InAlO2(0001) [R-3m] by r2SCAN+rVV10 → surface formation energy 0.8 J/m^2
Hf4BN2 [R-3m], face: (1 0 7) by r²SCAN → area-averaged γ of the equilibrium crystal shape (ECS) 1.758 J/m^2, area fraction of the dominant facet family in the Wulff shape 90 %, Wulff shape flatness 1, elongation of the Wulff polyhedron 1.09, equilibrium morphology sphericity 0.84, formation energy of a 5 nm nanoparticle -1.100 eV per atom
keatite (silica), (113) facet by r²SCAN (remark: may be polar) → surface formation energy 1.9 J/m^2 [experiment: SiO2 (amorphous): mean surface energy = 0.26 J/m² (296 K, total surface energy, anhydrous, heat of solution)]
samarium niobate (SmNbO4) [C2/c] by r2SCAN+rVV10 → theoretical density 6.63 g/cm3, formation energy with respect to competing phases -127 meV per atom
Zr6C5 [C2/m] by PBEsol → magnetic moment 0.0 Bohr magnetons per atom
chalcopyrite silver indium sulfide [I-42d], point defect Ti_{Ag} by the study of a defect (r2SCAN, along one configuration coordinate) → FWHM of the defect emission band at 300 K 0.30 eV, Huang–Rhys parameter S of the defect center 8.9
Co4Ir5 [Immm] by r²SCAN (remark: 73% if the elements aren't told apart) → area fraction of the dominant facet family in the Wulff shape 39 %
InCl3 [P63/mmc] by r2SCAN+rVV10 → ΔH_f -1.3 eV per atom [experiment: InCl3 (C2/m): formation enthalpy = -1.39 eV/atom (298 K)]
CaCu4Al6 [P-6m2] by r²SCAN → theoretical density 4.44 g/cm3, formation energy with respect to competing phases 21 meV per atom, energy of cohesion 3.86 eV per atom, N(E_F) 0.27 per eV per atom
GaAl3N4 [Pm], Co on Al's site by r2SCAN, against HSE06's band edges → donor transition level below the conduction band minimum 3.80 eV, acceptor ionization energy 2.38 eV, energy separation between the deepest defect level and the nearest band edge 2.38 eV, defect-related photoluminescence (PL) peak energy 2.01 eV, defect capture barrier E_b (classical) 1.89 eV
Y16Al15CrO48(1-11) [P-1] by r²SCAN → surface formation energy 1.7 J/m^2
aluminate sodalite Sr4Al6O12S by r²SCAN → average volume per atom 17 Å3/atom
SrPt2Al3(20-1) [C2/m] by the study of adsorption in HSE06+D4 (starting from r2SCAN's structures) → HSE06-D4 adsorption energy of OH -1.74 eV, adsorption energy of chlorine from HSE06 with the D4 dispersion correction -2.34 eV, E_ads(Cl) − E_ads(OH) (HSE06+D4) -0.60 eV
MgTe2O5 [Pbcn] by r2SCAN+rVV10 → B_0 69 GPa
TiWNi6(001) [Pmm2] by r²SCAN (remark: on the first side of (001), with the saddle 0.14 eV below the gas) → r2SCAN activation energy for H2O dissociation from the gas phase 0.00 eV
CaSb4O8 [P-1] by r²SCAN → theoretical density 5.38 g/cm3, formation energy with respect to competing phases 310 meV per atom, energy of cohesion 4.19 eV per atom
PtGaO4 [I41md] by HSE06 with spin-orbit coupling where it matters, over all directions (remark: without spin-orbit coupling) → electron effective mass 1.19 m_e
AgAuS2 [C2/m], (100) surface by r2SCAN+rVV10 → ionization potential 5.7 eV
YbAgGe [P-62m], (11-21) surface by PBEsol → surface formation energy 1.1 J/m^2
Ag6Au3Cd2 [P-1] by r²SCAN → calculated band gap E_g 0.0 eV
Ga2SiS [I-42d] by r²SCAN → ΔH_f -0.3 eV per atom
TiFeGe2 [Pbam], dilute Bi solute by r²SCAN → enthalpy of solution of Bi 1.63 eV, ΔH_sol(Bi) at saturation 1.63 eV, relaxation volume of the Bi solute 11.2 Å^3
Ca5Zn3(001) [I4/mcm] by r²SCAN → surface formation energy 0.6 J/m^2
Y2CuIn8 [P4/mmm] by r²SCAN → average volume per atom 24 Å3/atom
Ti4Rh4SnSb3 [P-43m] by r²SCAN → theoretical density 7.90 g/cm3, formation energy with respect to competing phases 20 meV per atom, energy of cohesion 5.14 eV per atom, N(E_F) 0.67 per eV per atom
BaNb2O3(PO4)2 [R-3m] by HSE06 → calculated band gap E_g 3.5 eV [experiment: band gap = 3.55 eV (powder, UV/Vis spectroscopy)]
AgGaTe2 [I-42d] by DD-RSH-CAM with spin-orbit coupling → offset of the lowest direct gap above the band gap calculated with DD-RSH-CAM 0.00 eV
ZrCuGa [P63/mmc] by r²SCAN → average volume per atom 16 Å3/atom
CaAuBi [P63mc] by r2SCAN+rVV10 → magnetic moment 0.0 Bohr magnetons per atom
Gd4SiS3 [I4/mmm] by r²SCAN → largest local moment 7.04 μ_B, magnetisation μ_0M 0.00 T, magnitude of the spin polarization at the Fermi level 0.00 %, energy by which FM order is favored over the best competing order -25 meV per magnetic atom
TbAl4(112) [Imma] by r²SCAN → vacuum work function 4.2 eV
MgGa2SiAs4(102) [I-42m] by r²SCAN → surface formation energy 0.7 J/m^2